Simulation summary

compound  symmetry  system  expt.  method  remark  result
Li2In2SiS6  Cc  neutral S vacancy (site 6 of 6), 44-atom cell, from the pure elements  -  DFT (LDA)  doubtful: it includes the strain energy of another functional's geometry  E_form 2.51 eV
Y₂ScRh₃  P4/mmm, tetragonal  (101) facet, 9.4 Å film  -  MS1  doubtful  average DOS within approximately ±0.2 eV of the Fermi level 0.527 states/eV per atom
ZnAlPS  R3m  -  -  DFT (LDA)  doubtful: it includes the strain energy of another functional's geometry  E_form -0.74 eV per atom
WAlO4  Cmmm  -  WAlO4 (C2/m): volume 9.78 Å³/atom (diffraction)  DFT (r2SCAN)  -  average volume per atom 9.9 A^3/atom
ZrReS4  C2/m  sheet, 1 layer  -  r2SCAN+rVV10  -  workfunction 5.84 eV
Hf₆RhSn₂  P-62m, hexagonal  neutral Sn vacancy defect, 27-atom cell  -  DFT (r2SCAN)  -  average DOS within approximately ±0.4 eV of the Fermi level 0.804 states/eV per atom
Ti₃Cu₄Si₂  P-62m, hexagonal  neutral Ti-on-Cu antisite (12-fold site), 27-atom cell, from the pure elements  -  vdW-DF2  doubtful: it includes the strain energy of another functional's geometry  E_form 0.84 eV
Be₃ZnTe₄  P-43m, cubic  -  -  DFT-PBEsol  -  E_form -0.34 eV per atom
Ti₁₀ZnSb₅  C2, monoclinic  neutral Ti-on-Sb antisite (next to 10 Ti), 32-atom cell, from the pure elements  -  r2SCAN+SOC  doubtful: it includes the strain energy of another functional's geometry  E_form 2.03 eV
clinopyroxene MgGeO3  C2/c  Sn substituting for Ge, 1 in 8  -  DFT (r2SCAN)  -  energy of substitution 1.20 eV
Ti₄Cu₅Ag₇  P-43m, cubic  -  -  MACE-MPA-0 (machine-learned potential)  -  E_form 0.10 eV per atom
ZrTiPd6  P63/mmc  -  -  EAM (force field)  -  B_0 149 GPa